Computed values

Within rSCAN, the (110) surface of zinc-blende HgSe (F-43m) (6.5 Å film) is found to have an IP of 5.58 eV. Experiment gives HgSe (F-43m) an ionisation energy of 5.8 eV (photoelectric threshold). Within PBE+D3(BJ), the (100) surface of K4OI2 (I4/mmm) (10.7 Å film) is found to have an IP of 2.72 eV. Within r2SCAN, a sheet of Tl5InI6 (remark: doubtful) is found to have an IP of 5.10 eV. A (11-20)-oriented surface of lead cadmium telluride PbCdTe2 (R-3m) (film 6.5 angstroms in thickness) was studied in LDA, where its IP equals 4.78 eV. Within PBEsol, the (100) surface of TaPO5 (P4/nmm) (16.2 Å film) is found to have an IP of 7.66 eV. an anosovite-type tantalum(V) nitride(001) slab (film 10.3 angstroms in thickness) was studied in PW91, where its IP equals 4.72 eV. When Ta3N5 (orthorhombic, Cmcm) is measured, the ionisation energy is 6.2 eV (nanostructure, UPS). Within PBEsol, the (11-20) surface of GaAlPSb (R3m) (4.1 Å film) is found to have an IP of 5.35 eV. An atomically thin sheet of tungsten molybdenum sulfide WMoS4 was studied in TPSS, where its IP equals 5.85 eV. Within WC, the (11-20) surface of Na2TaNbO6 (R-3) (8.3 Å film) is found to have an IP of 6.19 eV. An atomically thin sheet of MoSSe (Cm) (2-layer) was studied in r²SCAN+rVV10, where its IP equals 5.52 eV. Within PBE, a Pb2SnS2Te(11-20) slab (P3m1) (film 8.7 angstroms in thickness) is found to have an IP of 4.44 eV. a CdSb-type zinc monoantimonide(001) slab (film 12.1 angstroms in thickness) was studied in PBEsol, where its IP equals 4.53 eV.